HSE12s gives V_In[0] (site 5 of 6) in ScIn6GaN8 (Pm) (32-atom simulation cell) a calculated widest gap near the Fermi level of 1.106 eV, a calculated gap between filled and empty levels of 1.106 eV, a net spin moment of the cell of 3 μB and a largest spin moment on one atom of 0.772 μB.
PBEsol+DMFT predicts that a freestanding sheet of NbWS3Se (P2_1/m) (2-layer-thick film) has a largest lasting moment of a d shell in the paramagnet of 0.137 μB, a largest instantaneous moment of a d shell of 1.685 μB and a mass enhancement of the quasiparticles of 1.060.
HSE06+D3(BJ) gives Sb2SeTe2 (P2_1/m) a calculated widest gap near the Fermi level of 0.611 eV and a calculated gap between filled and empty levels of 0.611 eV. As measured, Sb2SeTe2 (R-3m) has a band gap of 0.34 eV (296 K, optical transmission).
DFT-HSE06 predicts that Zr_In[0] in Zr6PdIn (Pm-3) (32-atom simulation cell) has a density of states within about 0.4 eV of the Fermi level of 0.904 states/eV per atom.